tetragonal Ag2BeSiTe4 (I-42m), spin polarization neglected | r²SCAN | calculated density 5.61 g/cm3 | cohesion energy 3.05 eV/atom
hexagonal LiPt3B (P-62m) | PBEsol | mean atomic volume 13.6 Å^3/atom [measured: volume 13.63 Å³/atom (diffraction)]
tetragonal Hg2CdZnS4 (I-4) | HSE06+D3 | mean atomic volume 23.2 Å^3/atom
Pr4BBr5 (C2/m) | r2SCAN+rVV10 | G 18 GPa | Young's modulus of elasticity 44 GPa
triclinic HgCd15Be8O24 (P1) | r2SCANh | calculated band gap with SOC 1.76 eV | calculated density 6.75 g/cm3 | E_compound − E_competing phases 90 meV atom⁻¹
tetragonal SrCaF4 (P4/mmm) | r2SCAN+rVV10 | calculated energy band gap 7.52 eV
orthorhombic Sr8Cu3In4N5 (Immm) | r²SCAN | bulk modulus 53 GPa
wolframite InTaO4 (P2/c), neutral oxygen vacancy defect | r²SCAN | ΔM_tot per vacancy 0.00 Bohr magnetons
monoclinic La3FeBr3 (P2_1/m), (001) face | r²SCAN | r2SCAN-calculated energy of nondissociative adsorption of H2 -0.06 eV
tetragonal AgCuZnSnTe4 (I-4), carriers: holes | HSE06 with spin-orbit coupling where it matters, at 300 K | density of states effective mass of holes calculated with the HSE06 hybrid functional 0.60 mₑ
Ti11O18 (P1) | r2SCAN+rVV10 | calculated density 4.46 g/cm3 | E_compound − E_competing phases 33 meV atom⁻¹ | cohesion energy 6.89 eV/atom | DOS at the Fermi level 0.30 per eV per atom
Nd2Be2SiO7 (P-421m) | r²SCAN | mean atomic volume 11.3 Å^3/atom [measured: volume 11.31 Å³/atom (diffraction)]
B2 TiOs (Pm-3m), (110) surface | the study of adsorption in the RPA (on RPBE's orbitals and structures) | energy of on-top CO relative to the most favourable alternative site in the random-phase approximation -0.55 eV
tetragonal ZrIn3 (I4/mmm) | r2SCAN+rVV10 | formation energy per atom -0.36 eV/atom
CrAl35As18P18 (Pm) | r2SCANh (remark: the magnetic order is undecided) | max. atomic moment 2.95 Bohr magnetons | magnetization 0.02 T
trigonal MnCoGa (P-3m1) | r²SCAN | formation energy per atom -0.23 eV/atom
cubic Mn3Co8Si5 (Pm-3m) | r²SCAN | formation energy per atom -0.48 eV/atom
monoclinic InNbO4 | HSE06 with spin-orbit coupling where it matters, over all directions | average electron effective mass 1.34 mₑ
perovskite-type YRh3B | r²SCAN | bulk modulus 194 GPa
monoclinic Sr23BeHf4O32 (Cm) | PBEsol | mean atomic volume 16.9 Å^3/atom
monoclinic Mg3Al14O24 (Cm) | r2SCAN+rVV10 (remark: or more) | largest principal effective mass of holes 50 mₑ
orthorhombic La2W3O12 (Pbcn) | r²SCAN | net magnetization 0.00 μB/atom
α-BiFeO3, (11-20) face | r²SCAN | specific surface energy 1.08 J/m^2
Nb3MoRu (Cmcm) | r²SCAN | elongation ratio of the Wulff shape 1 | flatness of the crystal's equilibrium form 1 | weighted surface energy of the Wulff shape 2.763 J/m^2 | formation energy of a 5 nm nanoparticle 0.108 eV/atom | sphericity Ψ of the equilibrium particle shape 0.96
ZrTiIr (Imma), (121) surface | r²SCAN | workfunction 3.72 eV
monoclinic Ba3CaPb2O8 (Pm), (010) face | r²SCAN | specific surface energy 0.73 J/m^2
triclinic AgGa24B7N32 (P1) | r2SCANh | calculated density 5.76 g/cm3 | E_compound − E_competing phases 270 meV atom⁻¹
SnGeS4 (I-4), (110) surface | r²SCAN | specific surface energy 0.40 J/m^2
orthorhombic La2Pd3Ga2 (Cmcm) | r²SCAN | formation energy per atom -0.87 eV/atom
Zn2SeS (P-4m2) | r2SCAN+D4 | net magnetization 0.00 μB/atom
monoclinic Pd3Bi2S2 (C2/m), (001) face | PET-MAD, on structures that it relaxed and DFT didn't (remark: on (001), C next to Pd, O to Bi) | dissociative adsorption barrier of gas-phase CO2 (MLIP, on MLIP-relaxed structures) 2.53 eV | ΔE‡(CO2* dissociation, MLIP//MLIP) 2.77 eV | CO2 dissociation TS energy from a machine-learning potential on structures it optimized 2.53 eV | co-adsorption energy of neighbouring CO2 fragments from a machine-learning interatomic potential at its own optimised geometries 1.90 eV
tetragonal Cs3Mg2Cl7 (I4/mmm) | the RPA on the rivals' mixture (on r2SCAN's orbitals) | energy relative to the competing phase assemblage in the random-phase approximation 2 meV atom⁻¹